1. marcasite-type ruthenium diantimonide, (001) biaxial strain, ε∥ = +2.4%, ε⊥ = 0: B3LYP computed E_gap 1.1 eV [measured: unstrained RuSb2 (marcasite, Pnnm): band gap 0.29 eV (single crystal, electrical resistivity)]
2. cubic tungsten hexachloride (WCl6) [Im-3m, No. 229]: r²SCAN+rVV10 unit-cell edge length a 7.803 angstrom, ρ_calc 2.772 g/cm^3, average nearest-neighbor distance 2.289 angstrom, minimum first-shell coordination distance d_min of W 2.289 angstrom, distance from tungsten to the furthest atom in its first coordination sphere 2.289 angstrom [measured: WCl6 (hexagonal): density 3.52 g/cm³]
3. orthorhombic dicalcium ruthenate (Ca2RuO4) [Cmce, No. 64]: DFT (PBEsol) electronic density of states near the Fermi level (within about 0.4 eV) 0.406 states/eV per atom, spin polarization near EF -12.85 %, maximum local spin moment 0.629 μ_B [measured: Ca2RuO4 (S-Pbca (insulating)): ordered moment 1.3 μB (for Ru, neutron powder diffraction)]
4. monoclinic Ti2HfSiO8 [C2/m, No. 12], biaxial ε∥ = -2%, (001) plane: DFT (PBE) volume per atom 10 Å^3/atom
5. monoclinic TiSn2Pb3O9 [Pm, No. 6], biaxial ε∥ = +0.8%, (001) plane: DFT (PBEsol) unit-cell edge length a 4.151 angstrom, lattice constant b 4.061 angstrom, lattice parameter c 12.01 angstrom, ρ_calc 8.623 g/cm^3, average nearest-neighbor distance 2.063 angstrom, minimum first-shell coordination distance d_min of Pb 2.371 angstrom
6. rhombohedral TiFe2PbO6 [R3, No. 146]: DFT (PBE) volume per atom 12 Å^3/atom
7. hexagonal zirconium nitride (ZrN) [P63/mmc, No. 194]: DFT (PBE) ρ_calc 7.205 g/cm^3, average nearest-neighbor distance 2.299 angstrom, unit-cell edge length a 3.192 angstrom, lattice parameter c 5.495 angstrom, average distance from the Zr site to its 6 nearest neighbors 2.299 angstrom [measured: ZrN (NaCl type, Fm-3m): density 7.349 g/cm³ (X-ray density)]
8. ZrSSe, nanosheet: GFN1-xTB (tight binding) computed E_gap 0.8 eV
9. hexagonal ReWS2Se2 [P-6m2, No. 187], biaxial ε∥ = +1.6%, (11-20) plane: PBE+D3(BJ) relative change in the (11-20) interplanar spacing -0.297 %
10. Ru2NiCu [R3m], on the lattice of Co2NiCu: SCAN electronic density of states near the Fermi level (within about 0.2 eV) 0.878 states/eV per atom, average vF 3.894 10⁵ m/s
11. monoclinic GaCsTe2 [C2/c, No. 15], (010) biaxial strain, ε∥ = -3%, ε⊥ = 0: DFT (PBEsol) electron effective mass m* 0.33 mₑ
12. monoclinic Ni2CoPtSi8 [Cm, No. 8]: AM05 (remark: doubtful: it includes the strain energy of another functional's geometry) ΔEf -0.5 eV atom⁻¹
13. zinc-blende SiGe [F-43m]: DFT (PBE) Voigt–Reuss–Hill shear modulus 55.32 GPa, polycrystalline Young's modulus (Hill) 133.1 GPa, relative energy E_rel (reference: P63mc structure) -10.23 meV atom⁻¹
14. orthorhombic SnSi2O6 [C222, No. 21], 4 GPa: SevenNet-0+D3(BJ) (machine-learned potential) volume per atom 16 Å^3/atom
15. CaF2-type nickel disilicide, biaxial ε∥ = -1.5%, (111) plane: DFT (PBE) D(EF) 0.303 states/eV per atom, average vF 6.405 10⁵ m/s, strain-induced change in total energy 4.699 meV atom⁻¹, half-trace of the in-plane stress tensor (compression negative) -4.095 GPa
16. Hf2TiNbO8 [Cm]: r²SCAN+rVV10 computed E_gap 0.0 eV
17. cobalt(II) bromide (CoBr2), nanosheet: DFT (PBEsol) (remark: not the ground state) total magnetic moment per atom 0.9 Bohr magnetons per atom
18. Au3InSb [P2/m]: DFT (PBE) electronic density of states near the Fermi level (within about 0.2 eV) 0.360 states/eV per atom
19. tetragonal NbRuSr2O6 [I4/m, No. 87], biaxial ε∥ = +1.6%, (001) plane: DFT (PBE) computed E_gap 0.0 eV
20. monoclinic TiSi2N4 [Pm, No. 6], 10 GPa: PET-OMat-S (machine-learned potential) volume per atom 11 Å^3/atom
21. orthorhombic Sn2FeMn5 [Amm2, No. 38], biaxial ε∥ = -1.2%, (010) plane: DFT-LDA electronic density of states near the Fermi level (within about 0.2 eV) 1.038 states/eV per atom, spin polarization near EF 2.45 %, maximum local spin moment 1.984 μ_B
22. hexagonal NbScSe4 [P-6m2, No. 187]: TPSS (remark: doubtful: it includes the strain energy of another functional's geometry) ΔEf -0.9 eV atom⁻¹
23. Cs2LaTa2O8 [P4/mmm]: DFT (PBEsol) (remark: doubtful) electronic density of states near the Fermi level (within about 0.4 eV) 0.378 states/eV per atom
24. beta-quartz germanium dioxide [P6222, No. 180]: DFT-LDA relative energy E_rel (reference: P3221 structure) 102.3 meV atom⁻¹
25. orthorhombic Sn2LiB4 [Amm2, No. 38], keeping the LiSn2C4 lattice: r²SCAN+rVV10 computed E_gap 0.0 eV
26. trigonal ordered Mg0.2Zn0.8O [P3m1, No. 156], biaxial ε∥ = -0.5%, (0001) plane: DFT (PBEsol) relative change in the (0001) interplanar spacing 0.548 %
27. rhombohedral WNi2CoO6 [R3, No. 146], 4 GPa: PET-OMat-S (machine-learned potential) volume per atom 11 Å^3/atom
28. orthorhombic hafnium silicate (HfSiO4) [Fmmm, No. 69], biaxial ε∥ = +1.2%, (100) plane: DFT (PBEsol) volume per atom 24 Å^3/atom [measured: unstrained HfSiO4 (I41/amd): volume 10.73 Å³/atom (diffraction)]
29. cubic SnPdCdLi [F-43m, No. 216]: DFT-LDA volume per atom 16 Å^3/atom
30. Hf2Ti2S4TeSe3, sheet, +1.5% uniaxial strain along a shortest lattice vector: revPBE (remark: doubtful) IP 5.4 eV
31. trigonal PbSi3C4 [P3m1, No. 156], +1.5% [11-20] uniaxial strain: r²SCAN0 computed E_gap 1.8 eV
32. L12 Rh3Ti: PET-OMat-S (machine-learned potential) ΔEf -0.6 eV atom⁻¹